HfMoTaW [Cmm2, orthorhombic], in the TiTaWMo lattice by r2SCAN => electron-phonon mass enhancement parameter λ 0.664, average distance an electron travels between collisions at 300 K 5.780 nm
Ag$_{2}$InTi [F$\bar{4}$3m, cubic], in the ZrAg$_{2}$In lattice by PBEsol => electron-phonon mass enhancement parameter λ 0.437, average distance an electron travels between collisions at 300 K 3.649 nm
Ag$_{4}$Al [C2/m, monoclinic], in the Ag$_{4}$In lattice by PBEsol => electron-phonon mass enhancement parameter λ 0.394, average distance an electron travels between collisions at 300 K 13.93 nm
Mo$_{2}$Ta [Cmcm, orthorhombic], in the WMo$_{2}$ lattice by r2SCAN => electron-phonon mass enhancement parameter λ 0.268, average distance an electron travels between collisions at 300 K 17.33 nm
MgNi$_{2}$Zr [Fm$\bar{3}$m, cubic] by r2SCAN => electron-phonon mass enhancement parameter λ 0.424, average distance an electron travels between collisions at 300 K 5.210 nm
TaV$_{2}$W$_{3}$ [Amm2, orthorhombic] by r2SCAN => electron-phonon mass enhancement parameter λ 0.472, average distance an electron travels between collisions at 300 K 7.484 nm
ordered VGe$_{0.5}$Si$_{1.5}$ [Amm2, orthorhombic], in the W$_{2}$GeSi$_{3}$ lattice by r2SCAN => electron-phonon mass enhancement parameter λ 0.297, average distance an electron travels between collisions at 300 K 8.543 nm
Ba$_{2}$Li [I4/mcm, tetragonal] by PBEsol => electron-phonon mass enhancement parameter λ 0.757, average distance an electron travels between collisions at 300 K 1.976 nm
B$_{2}$NiPd [Pmn2$_{1}$, orthorhombic] by r2SCAN => electron-phonon mass enhancement parameter λ 0.533, average distance an electron travels between collisions at 300 K 4.395 nm
N$_{4}$TaTi$_{2}$Zr [Pmm2, orthorhombic] by r2SCAN => electron-phonon mass enhancement parameter λ 0.579, average distance an electron travels between collisions at 300 K 4.201 nm
Rh2CuSi [Fm-3m] by r2SCAN => electron-phonon mass enhancement parameter λ 0.145, average distance an electron travels between collisions at 300 K 24.01 nm
cubic CTa, +1.5% uniaxial deformation along [110] by r2SCAN (remark: doubtful) => electron-phonon mass enhancement parameter λ 1.026, average distance an electron travels between collisions at 300 K 3.424 nm; vs lab value: unstrained CTa (rock salt, Fm-3m): electron–phonon coupling constant 0.65 (powder, by McMillan's formula, specific heat and Tc with McMillan formula)
Nb3Rh [Pm-3n] by PBEsol => electron-phonon mass enhancement parameter λ 0.743, average distance an electron travels between collisions at 300 K 3.427 nm
CSi$_{3}$ [Pmn2$_{1}$, orthorhombic] by PBEsol (remark: doubtful) => electron-phonon mass enhancement parameter λ 0.430, average distance an electron travels between collisions at 300 K 8.785 nm
TeTi$_{3}$ [Pm$\bar{3}$n, cubic] by PBEsol (remark: doubtful) => electron-phonon mass enhancement parameter λ 1.422, average distance an electron travels between collisions at 300 K 1.035 nm
Ge$_{2}$MoSi$_{2}$Ta [Amm2, orthorhombic] by r2SCAN => electron-phonon mass enhancement parameter λ 0.252, average distance an electron travels between collisions at 300 K 11.54 nm
Ag [Fm-3m], +1% uniaxial strain along [110] by r2SCAN => electron-phonon mass enhancement parameter λ 0.144, average distance an electron travels between collisions at 300 K 48.73 nm; vs lab value: unstrained Ag (Fm-3m): electron–phonon coupling constant 0.11 (tunnelling)
ordered Mg$_{0.5}$Cd$_{0.5}$Sc [Fm$\bar{3}$m, cubic] by r2SCAN => electron-phonon mass enhancement parameter λ 0.215, average distance an electron travels between collisions at 300 K 5.639 nm
B$_{2}$CuTi$_{2}$ [Cmmm, orthorhombic] by r2SCAN => electron-phonon mass enhancement parameter λ 0.287, average distance an electron travels between collisions at 300 K 10.01 nm
AlCNbZr [P$\bar{3}$m1, trigonal] by r2SCAN (remark: doubtful) => electron-phonon mass enhancement parameter λ 0.351
face-centered cubic Au, +3% uniaxial deformation along [110] by r2SCAN => electron-phonon mass enhancement parameter λ 0.219, average distance an electron travels between collisions at 300 K 29.78 nm; vs lab value: unstrained Au (Fm-3m): electron–phonon coupling constant 0.13 (femtosecond pump-probe reflectivity)
Cu$_{2}$LaY [Amm2, orthorhombic], in the LaYPd$_{2}$ lattice by r2SCAN => electron-phonon mass enhancement parameter λ 0.675, average distance an electron travels between collisions at 300 K 3.068 nm
VAl2 [Cmmm] by r2SCAN => electron-phonon mass enhancement parameter λ 0.350, average distance an electron travels between collisions at 300 K 5.034 nm
IrLa$_{2}$Pd [Amm2, orthorhombic] by r2SCAN => electron-phonon mass enhancement parameter λ 0.398, average distance an electron travels between collisions at 300 K 6.544 nm
AgPtSb [F$\bar{4}$3m, cubic], in the CuPtSb lattice by r2SCAN (remark: doubtful) => electron-phonon mass enhancement parameter λ 1.784, average distance an electron travels between collisions at 300 K 2.546 nm
CInTi$_{3}$ [Cmmm, orthorhombic], in the Ti$_{3}$InN lattice by PBEsol => electron-phonon mass enhancement parameter λ 0.271, average distance an electron travels between collisions at 300 K 4.924 nm
WP4 [C2/c] by r2SCAN (remark: doubtful) => electron-phonon mass enhancement parameter λ 0.109, average distance an electron travels between collisions at 300 K 29.59 nm
AgCu$_{4}$Y [F$\bar{4}$3m, cubic] by r2SCAN => electron-phonon mass enhancement parameter λ 0.355, average distance an electron travels between collisions at 300 K 6.746 nm
HfN$_{4}$NbTa$_{2}$ [Pmm2, orthorhombic] by r2SCAN => electron-phonon mass enhancement parameter λ 0.343, average distance an electron travels between collisions at 300 K 5.291 nm
Al5Sn [Cmmm], on the lattice of Al5Ge by PBEsol => electron-phonon mass enhancement parameter λ 0.494, average distance an electron travels between collisions at 300 K 15.51 nm
MoNi$_{2}$Pt [Pmm2, orthorhombic] by PBEsol (remark: doubtful) => electron-phonon mass enhancement parameter λ 0.294
CuLaLuNi [Amm2, orthorhombic] by r2SCAN => electron-phonon mass enhancement parameter λ 0.617, average distance an electron travels between collisions at 300 K 3.337 nm